Mn5Pd6Au in Immm / r2SCAN meta-GGA / largest sphere-integrated spin magnetisation: 4.18 Bohr magnetons
Ti2NbIn2 in C2/m / r2SCAN meta-GGA / largest sphere-integrated spin magnetisation: 0.56 Bohr magnetons
LiUSiO5 in C2/c / r2SCAN+U / largest sphere-integrated spin magnetisation: 0.90 Bohr magnetons / splitting between spin-up and spin-down bands averaged over the top 1 eV of filled states: 0.003 eV / average spin splitting in the lowest 1 eV of unoccupied states: 0.020 eV / stabilization energy of the best altermagnetic state over the best competing magnetic state: 0.0 meV per magnetic atom
BaPtRhO6 in P312 / r2SCAN meta-GGA / largest sphere-integrated spin magnetisation: 0.90 Bohr magnetons
BiCoO(AsO4) in P-1 / r2SCAN+U / largest sphere-integrated spin magnetisation: 2.60 Bohr magnetons
Ti6WIn in R-3m / r2SCAN meta-GGA / largest sphere-integrated spin magnetisation: 1.25 Bohr magnetons
KNpI6 in C2/m / r2SCAN+rVV10 / largest sphere-integrated spin magnetisation: 2.84 Bohr magnetons
Ti2VO3(PO4) in P1 / r2SCAN+U / largest sphere-integrated spin magnetisation: 2.16 Bohr magnetons
CoGa2S4 in I-4 / r2SCAN meta-GGA / largest sphere-integrated spin magnetisation: 2.34 Bohr magnetons
Ti2V4In3N3 in C2/c / r2SCAN meta-GGA / largest sphere-integrated spin magnetisation: 1.20 Bohr magnetons / stabilization energy of the best altermagnetic state over the best competing magnetic state: -78 meV per magnetic atom
Ca2RuO4 in Pbca / r2SCAN meta-GGA / largest sphere-integrated spin magnetisation: 1.10 Bohr magnetons / splitting between spin-up and spin-down bands averaged over the top 1 eV of filled states: 0.001 eV / average spin splitting in the lowest 1 eV of unoccupied states: 0.006 eV / stabilization energy of the best altermagnetic state over the best competing magnetic state: 0.5 meV per magnetic atom [experiment: ordered moment 1.3 μB (for Ru, by neutron diffraction, on a powder)]
Ti4NiAu in P4/mmm / r2SCAN meta-GGA / largest sphere-integrated spin magnetisation: 0.29 Bohr magnetons
Cr5Rh6Sb in C2/m / r2SCAN meta-GGA / largest sphere-integrated spin magnetisation: 2.97 Bohr magnetons
KTlFe2Br8 in P-1 / r2SCAN+U+rVV10 / largest sphere-integrated spin magnetisation: 3.89 Bohr magnetons
V4SiSb2 in I4/mcm / r2SCAN meta-GGA / largest sphere-integrated spin magnetisation: 1.49 Bohr magnetons / splitting between spin-up and spin-down bands averaged over the top 1 eV of filled states: 0.016 eV / average spin splitting in the lowest 1 eV of unoccupied states: 0.016 eV / maximum current spin polarization: 0.0 % / stabilization energy of the best altermagnetic state over the best competing magnetic state: 89 meV per magnetic atom
Na2Ag3Cl8 in C2/m / r2SCAN+rVV10 / largest sphere-integrated spin magnetisation: 0.33 Bohr magnetons